1. alpha-CdSO4 (Pmn21): r2SCAN+D3 mean atomic volume 12.1 Å³/atom; vs measured: volume 12.12 Å³/atom (diffraction)